HSE06 gives Ge6SiC (space group P3m1) a lowest zone-centre optic mode frequency (negative when imaginary) of 56.65 1/cm.
r2SCAN predicts that tripotassium orthovanadate (space group Imm2) has a reciprocal of the direction-averaged inverse hole effective mass of 2.926 mₑ.
HSE06+D3(BJ) gives SnPd5Se2 (space group I4/mmm) ((001) biaxial strain, ε = -3%) a DOS within ~0.2 eV of E_F of 0.230 states/eV per atom, a strain-induced change in total energy of 17.75 meV per atom and an average in-plane stress (σ_xx + σ_yy)/2 (tensile > 0) of -6.045 GPa.
HISS+SOC predicts that NbZn2 (space group P6/mmm) has a volume per atom of 15 Å^3/atom. In the lab, NbZn2 (P63/mmc) shows a volume of 15.02 Å³/atom (diffraction).